Computed values

Calculations on monoclinic Ge4As2BrI (Cm) with PBEsol yield a formation enthalpy of -0.09 eV/atom.

Calculations on tetragonal BaHfS3 (I4/mcm) with optB88-vdW yield a theoretical bandgap of 1.38 eV.

Calculations on trigonal TaMo3S5Se3 (P3m1) (+1% biaxial strain parallel to (0001)) with LDA yield a net magnetization of 0.00 μB per atom.

Calculations on hexagonal ReSSe (P-6m2) with PBE+D3(BJ) yield a lowest zone-centre optic mode frequency (negative when imaginary) of 28.77 cm⁻¹.

Calculations on trigonal VBr2 (P-3m1) (in the VI2 lattice) with r²SCAN (remark: doubtful) yield a directionally averaged hole effective mass (harmonic mean) of 4.215 m0.

Calculations on CoCu3 (Pmmm) with LDA yield a DOS within ~0.2 eV of E_F of 0.838 states/eV per atom, a mean Fermi speed of 3.034 10⁵ m/s, a spin polarization P close to the Fermi level of -59.88 % and a maximum local spin moment of 1.337 μ_B.

With rSCAN, we obtain for LiCa4GaAs4 (Cm) (+1.6% uniaxial strain along [001]) a theoretical bandgap of 0.53 eV.

With LDA, we obtain for TaAsCl (R3m) a DOS within ~0.2 eV of E_F of 0.460 states/eV per atom.

Calculations on orthorhombic TaVSe5 (Pmn21) with PBE yield a volume of 34.9 Å^3/atom.

Calculations on Pb2SSe (P4/mmm) with r²SCAN yield a volume of 28.1 Å^3/atom.

With PBE, we obtain for an isolated sheet of TaVMo2Se8 a work function Φ of 5.42 eV.

With PBEsol, we obtain for PbZnS2 (R-3m) (remark: without LO-TO splitting) a maximum zone-center phonon frequency (no LO-TO splitting) of 267 cm⁻¹.

Calculations on HfZrTi2N4 (Pmmm) (-0.8% biaxial strain in the (010) plane) with r²SCAN yield a DOS within ~0.2 eV of E_F of 0.402 states/eV per atom, an elastic strain energy of 2.764 meV atom⁻¹ and an average in-plane stress (tensile positive) of -5.322 GPa.

With PBEsol, we obtain for Cr2As (P4/nmm) (-2% biaxial strain in the (001) plane) (remark: doubtful) a net magnetization of 0.00 μB per atom.

Calculations on BaNaAl8 (Cmmm) with PBE (remark: doubtful) yield a DOS within ~0.2 eV of E_F of 0.261 states/eV per atom.

With WC, we obtain for zincblende SnGe a volume of 29.2 Å^3/atom.

Calculations on monoclinic Sn2Ge3Si3 (Cm) with GFN1-xTB (tight binding) yield a lowest zone-centre optic mode frequency (negative when imaginary) of 32.58 cm⁻¹.

When unstrained NbCrN (P4/nmm) is measured, a = 3.029, c = 7.36 Å (powder X-ray diffraction). Calculations on tetragonal NbCrN (P4/nmm) (-1.5% biaxial strain parallel to (001)) with PBE yield a lattice parameter a of 2.979 Å, a c-axis length of 7.431 Å, a volumetric mass density of 8.003 g/cc, an average nearest-neighbour interatomic distance of 2.074 Å, a shortest N–neighbor distance in the first coordination shell of 2.048 Å and a distance from nitrogen to the furthest atom in its first coordination sphere of 2.347 Å.

Calculations on rhombohedral LaYGa2O6 (R32) (under 10 GPa pressure) with PBE yield a conduction-band effective mass of 0.53 m0.

With LDA, we obtain for monoclinic Ga2AlInAsSb3 (Cm) a theoretical bandgap of 0.00 eV.

With PET-MAD-S 1.6 (machine-learned potential), we obtain for orthorhombic Mg2Sn2STe3 (Pmmm) (remark: without LO-TO splitting) a maximum zone-center phonon frequency (no LO-TO splitting) of 238 cm⁻¹.

Calculations on tetragonal NaGdO2 (I41/amd) (+3% biaxial strain parallel to (001)) with PBE yield a maximum local spin moment of 6.792 μ_B, an elastic strain energy of 14.95 meV atom⁻¹ and an average in-plane stress (tensile positive) of 5.295 GPa.

Calculations on orthorhombic InGa2P2As (Imm2) with LDA yield a theoretical bandgap of 0.71 eV.

Calculations on monoclinic YLuSi2O7 (C2) with MACE-MPA-0+D3(BJ) (machine-learned potential) yield a volume of 12.8 Å^3/atom.